Calculated properties

According to LAK, GaNbO₄ (space group F4̄3m) (+0.75% uniaxial deformation along [110]) has a V/N of 25.9 A^3/atom. Experiment gives unstrained GaNbO4 (C2) a volume of 12.59 Å³/atom (diffraction).

According to r2SCAN meta-GGA, Ir2GaAl (space group P4/mmm) has a V/N of 13.6 A^3/atom.

At the r²SCAN+rVV10 level, Sc₂GeSb₂Te₇ (space group P3̄m1) (biaxial ε∥ = +1%, (0001) plane) shows a V/N of 31.2 A^3/atom.

According to DFT-LDA, MgCdHg2S4 (space group Pm) has a V/N of 23.7 A^3/atom.

At the DFT (PBEsol) level, HfSn₃Zr₄C₂ (space group Fmmm) shows a V/N of 19.3 A^3/atom.

At the PET-MAD-S 1.6 (machine-learned potential) level, BaAlGaSn2 (space group I-4m2) (remark: doubtful: it relaxed to a cell whose proportions differ from the given one's by over 8%) shows a V/N of 27.6 A^3/atom.

At the PET-MAD-S 1.6 (machine-learned potential) level, KLuSe₂ (space group P3̄m1) shows a V/N of 28.2 A^3/atom.

At the DFT-LDA level, In₃Ge₂Bi₂ (space group C2/m) shows a V/N of 26.5 A^3/atom.

According to r2SCAN meta-GGA, Sc6InGaN8 (space group R3m) has a V/N of 11.3 A^3/atom.

According to MS1, CaCdAgIn (space group F4̄3m) has a V/N of 22.7 A^3/atom.

At the r2SCAN meta-GGA level, NbMoVCrC₂ (space group P4mm) shows a V/N of 11.5 A^3/atom.

At the r²SCAN+D3(BJ)-ATM level, Na₂TeO₄ (space group I4̄2m) shows a V/N of 18.5 A^3/atom. Experiment gives Na2TeO4 (Pbcn) a volume of 13.22 Å³/atom (diffraction).